Simulation summary

crystal	symmetry	case	functional	result	experimental value
monoclinic Cu$_{2}$GeSe$_{3}$	Cc	-	PET-OMAD-S (machine-learned potential)	enthalpy of formation -0.23 eV/atom	formation enthalpy = -170 kJ/mol, or -0.3 eV per atom (at 298 K, by electromotive force measurements)
trigonal YLu	P-3m1	m/n superlattice, m = 2, n = 2	DFT (PBEsol)	density of states within about 0.4 eV of the Fermi energy 1.550 states/eV per atom; G$_{Hill}$ 31.23 GPa; Young's modulus E in the Hill approximation 76.48 GPa; Poisson's ratio (Hill) 0.224; aggregate compressional wave velocity V$_{P}$ 3.434 km s⁻¹; isotropic aggregate V$_{S}$ 2.047 km s⁻¹	-